Ca2LaZn2Ga2 (space group R-3m, no. 166), neutral antisite Ga on the Zn sublattice, 28-atom cell by r²SCAN+SOC => density of electronic states g(E) within roughly 0.4 eV on either side of the Fermi level 0.486 states/eV per atom
delafossite silver aluminate (space group R-3m, no. 166), S replacing O, 1 in 26 by r²SCAN+D4 (remark: doubtful: the cell isn't fully relaxed) => substitution energy E_sub 3.94 eV
Ba2LiAg3InGe3 (space group P-4m2, no. 115) by DFT-PBEsol => ΔH_f -0.34 eV atom⁻¹
Y6S3Te5Se (space group Cm, no. 8) by r²SCAN+D3(BJ) => average nearest-neighbor distance around Se (CN = 3) 3.071 angstrom, average nearest-neighbor distance around Te (CN = 3) 3.031 angstrom
Ca2CrN3 (space group P-1, no. 2), (1 0 0) facet, 14.1 Å film by HISS => IP 3.48 eV
Hf3Ti3Mo2N8 (space group P2/m, no. 10) by PET-OMat-S (machine-learned potential) => ΔH_f -1.38 eV atom⁻¹
Ag3SI (space group R3), Te substituting for I, 1 in 9 by DFT (LDA) => computed maximum gap around the Fermi energy 0.237 eV, computed electronic gap between occupied and empty levels 0.000 eV; vs measured: undoped Ag3SI (β, Pm-3m): optical gap 1.11 eV (298 K, annealed, photoacoustic spectroscopy)
Ti4Fe2Ir4Pd2Zn3Ga (space group Fmm2) by hybrid DFT (HSE06) (remark: doubtful: it includes the strain energy of another functional's geometry) => ΔH_f -0.62 eV atom⁻¹
EuRhSi3 (space group I4mm, no. 107), (1 0 0) facet, 6.2 Å film by MACE-MPA-0 (machine-learned potential) => specific surface energy 1.03 J m-2
Ag2CuSn (space group P4/mmm), neutral Cu-on-Sn antisite, 32-atom cell, from the pure elements by TM (remark: doubtful: it includes the strain energy of another functional's geometry) => energy of formation 0.78 eV
LuAlH5F (space group I4mm) by DFT-PBEsol => conduction-band effective mass 0.71 m₀
Au2Bi2O2SeS (space group Imma, no. 74) by DFT (r2SCAN) => volume 19.1 A^3/atom
ScRh2PtB (space group P2/m, no. 10) by HSEsol => density of electronic states g(E) within roughly 0.4 eV on either side of the Fermi level 0.068 states/eV per atom
Ti2ZnN MAX phase, Nb replacing Ti, 1 in 16 by hybrid DFT (HSE06) => substitution energy E_sub 0.89 eV
HfTiS4 (space group C2/m), sheet, 4 layers by DFT (LDA) => computed minimum vertical band gap 0.263 eV
Ir2Rh (space group P-3m1, no. 164), (0001) facet, 13.2 Å film by HSEsol (remark: doubtful: it includes the strain energy of another functional's geometry) => specific surface energy 2.92 J m-2
B1 cerium nitride, neutral Li interstitial, 32-atom cell by DFT (r2SCAN) => density of electronic states g(E) within roughly 0.4 eV on either side of the Fermi level 1.202 states/eV per atom
ordered Cd0.2Hg0.8S (space group Cm, no. 8), (0 1 0) facet, 8.3 Å film by hybrid DFT (HSE06) => computed minimum vertical band gap 1.679 eV
Nb5Te (space group Cmmm, no. 65) by hybrid DFT (HSE06) => density of electronic states g(E) within roughly 0.2 eV on either side of the Fermi level 0.494 states/eV per atom
PbTl2OsO6 (space group R-3, no. 148), Zn replacing Tl, 1 in 6 by DFT-PBEsol (remark: doubtful) => atomic volume change ΔΩ/Ω_0 -2.343 %
SrYPt2P2 (space group P-3m1, no. 164), (11-20) facet, 4.1 Å film by hybrid DFT (HSE06) (remark: doubtful: it includes the strain energy of another functional's geometry) => specific surface energy 1.26 J m-2
NbW5Mo2 (space group C2/m, no. 12), neutral H interstitial, 24-atom cell by DFT-PBEsol => density of electronic states g(E) within roughly 0.4 eV on either side of the Fermi level 0.478 states/eV per atom
Bi2Se3 (space group Cm) by r²SCAN+rVV10 => computed bandgap 0.49 eV; vs measured: Bi2Se3 (phase not stated): band gap 0.3 eV (direct)
BaIrIn2 (space group Cmcm) by DFT-PBEsol => volume 25.0 A^3/atom; vs measured: volume 25.71 Å³/atom (diffraction)